A Zn dopant on a B site in BiBaBS4 in No. 2 (1 in 6) was studied in DFT-r2SCAN, where its unit-cell parameter a equals 6.363 Å, its cell length b equals 7.728 Å, its length of lattice vector c equals 7.980 Å, its average bond length at the dopant site (3 nearest neighbors) equals 2.198 Å and its change in cell volume per atom equals -0.090 %.

Within DFT-r2SCAN, Hf2Zr5C7 in R-3m is found to have a near-Fermi-level density of states (DOS, window half-width ≈ 0.4 eV) of 0.137 states/eV per atom.

PbCs2Cl2At2 in No. 139 was studied in DFT-PBEsol, where its elastic constant C13 equals 4.39 GPa, its elastic constant C33 equals 24.17 GPa, its elastic constant C44 equals 1.24 GPa and its ν (Hill average) equals 0.345.

Zn3Hg2S4Te in No. 8 was studied in Stillinger-Weber (force field), where its cell volume per atom equals 23.7 A^3/atom.

Within DFT-r2SCAN, Ga substituting for Si (site 2 of 2) in BaSi2 in R-3m (1 in 16) is found to have a near-Fermi-level density of states (DOS, window half-width ≈ 0.4 eV) of 0.328 states/eV per atom.

Within DFT-r2SCAN, the Ga4InAs4Sb (100) surface in No. 44 (4.1 Å film) is found to have a γ_surf of 0.51 J/m².

face-centered cubic platinum was studied in WC, where its cell volume per atom equals 15.2 A^3/atom. As measured, it has a volume of 15.09 Å³/atom (diffraction).

Within rev-vdW-DF2, a Re dopant on a Si site in tribarium silicate in No. 140 (1 in 4) is found to have a cell spin magnetic moment of 1.003 μB and a maximum atom-resolved spin moment of 0.603 μB.

A 2D slab of Cr2Se2ClI in No. 25 (2 layers) was studied in HSEsol (remark: doubtful), where its ionization energy equals 6.71 eV.

the Ni5Pt3 (110) surface in No. 123 (7.5 Å film) was studied in DFT-PBEsol, where its γ_surf equals 2.44 J/m².

the GaCu2Pt5 (100) surface in No. 55 (10.7 Å film) was studied in BEEF-vdW, where its near-Fermi-level density of states (DOS, window half-width ≈ 0.2 eV) equals 0.722 states/eV per atom.

Within SCAN+rVV10, the FeKAs (100) surface in No. 129 (9.6 Å film) (remark: doubtful) is found to have a work function φ of 2.39 eV.

In2GaN3 in No. 9 was studied in DFT-r2SCAN, where its median energy of optical excitations equals 5.208 eV.

Within MS0, HfTeH2 in No. 160 is found to have a formation energy of -0.58 eV/atom.

the Hf3O (11-20) surface in No. 182 (5.5 Å film) was studied in HISS (remark: doubtful: it includes the strain energy of another functional's geometry), where its γ_surf equals 2.64 J/m².

GaIn5P4As2 in No. 8 was studied in MVS, where its electron effective mass m* equals 0.12 m₀.